Calculated properties

crystal & symmetry & system & functional & volume per atom [Å³/atom] & experimental value \\
\hline
InScO3 & #73 & - & r²SCAN & 13 & - \\
Ru3RhTl4O14 & #166 & - & r²SCAN & 12 & - \\
SnNaSbO3 & #198 & - & r²SCAN & 20 & - \\
HfBaTe3 & #62 & - & r²SCAN+rVV10 & 33 & - \\
LiInO2 & I41/amd & - & GGA-PBEsol & 11 & - \\
Mo3Gd25O48 & #148 & - & r²SCAN & 14 & - \\
La9Ni5O19 & Fmm2 & - & HSE & 14 & - \\
BeZnO2 & #33 & - & r²SCAN & 9 & - \\
ZrTa2AgN & P4/nmm & no spin & r²SCAN & 16 & - \\
sulvanite-type VCu3Se4 & - & - & r²SCAN & 22 & - \\
Ba6Ti4O13(O2) & P4/nmm & - & r²SCAN+rVV10 & 14 & - \\
Ba3Ga3Ge2TaO14 & #150 & - & r²SCAN & 15 & - \\
CoFe3As8 & #10 & - & r²SCAN & 15 & - \\
Al4GaTi2Ge & #12 & - & r²SCAN & 16 & - \\
Mo4N5 & P63mc & - & r²SCAN & 10 & - \\
WSc7Bi7Sr16BaO48 & #2 & - & HSE & 14 & - \\
Nd2GeO4 & #12 & - & r²SCAN & 16 & - \\
Hg6SiSe8 & #111 & - & r²SCAN+rVV10 & 28 & - \\
BiCa2At & #194 & - & r²SCAN+rVV10 & 36 & - \\
AlGa2InO6 & #15 & - & r²SCAN & 11 & - \\
Sn2TeI2 & #11 & - & r²SCAN+rVV10 & 38 & - \\
LiTiSiN3 & Cc & - & r²SCAN & 11 & - \\
SnRu2Dy2 & #71 & - & r²SCAN & 21 & - \\
Ru2Tm2La3 & #15 & - & r²SCAN & 27 & - \\
Sr2ScHf2ON4 & R3m & - & r²SCAN & 13 & - \\
LaBaH2OF & #129 & - & r²SCAN+rVV10 & 18 & - \\
BaO4 & #136 & - & r²SCAN & 17 & - \\
ScY2Si2 & #71 & - & r²SCAN & 22 & - \\
SnCu2SrSe4 & #40 & - & HSEsol & 24 & - \\
CdSe & #205 & - & r²SCAN+rVV10 & 26 & CdSe (P63mc): volume 28.05 Å³/atom (diffraction) \\
V6In5AgO24 & #2 & - & r²SCAN+U & 14 & - \\
Zn3As2Se6 & #217 & - & r²SCAN+rVV10 & 27 & - \\